DFT-PBEsol run on TaNbO5 (space group Cmmm) finished: mean atomic volume = 18.8 Å^3/atom
DFT-r2SCAN run on titanium orthosilicate (TiSiO4) (space group P21, #4) finished: mean atomic volume = 20.5 Å^3/atom
DFT-r2SCAN run on SrAl2B2S7 (space group R32) finished: mean atomic volume = 26.8 Å^3/atom
DFT-PBE run on vanadium(IV) oxide (VO2) (space group P21/c, #14) finished: mean atomic volume = 9.4 Å^3/atom [lab value: volume 9.79 Å³/atom (diffraction)]